crystal	symmetry	case	theory	remark	result	observed
CuCl (copper monochloride)	P42/ncm, no. 138	2D sheet, 3 monolayers	HSE06 hybrid DFT	-	calculated band gap 3.78 eV	bulk CuCl (F-43m): band gap 3.4 eV
LiMg6GaO8	P4/mmm, no. 123	neutral oxygen-site vacancy (next to 6 Mg), 32-site supercell	HSE06@PBE	-	calculated gap between filled and empty levels 1.642 eV	-
ordered Sn0.5Ge0.5O2(001)	P-421m, no. 113	t_film = 6.1 Å	AM05	-	electron affinity 6.42 eV	-
Ir3Pt	Pmmn	(010) surface, 3.8 Å film	DFT (PBE)	-	density of states within about 0.2 eV of the Fermi level 1.686 states/eV per atom	-
SrNi2Ge2(101)	I4/mmm, no. 139	t_film = 11.5 Å	r2SCAN meta-GGA	-	work function 4.47 eV	-
CdTeMoO6	P-421m, no. 113	2D sheet, 1L nanosheet	PET-OMat-S+D3(BJ) (machine-learned potential)	-	cleavage energy 0.53 J/m2	-
ordered Sc0.5In0.5N	R-3m, no. 166	neutral indium-site vacancy, 28-atom supercell, referenced to the pure elements	DFT-LDA	doubtful: it includes the strain energy of another functional's geometry	formation energy 4.94 eV	-
InGaAlAs3	P3m1	(11-20) surface, 10.4 Å film	HSE06 hybrid DFT	-	calculated smallest direct gap 1.678 eV	-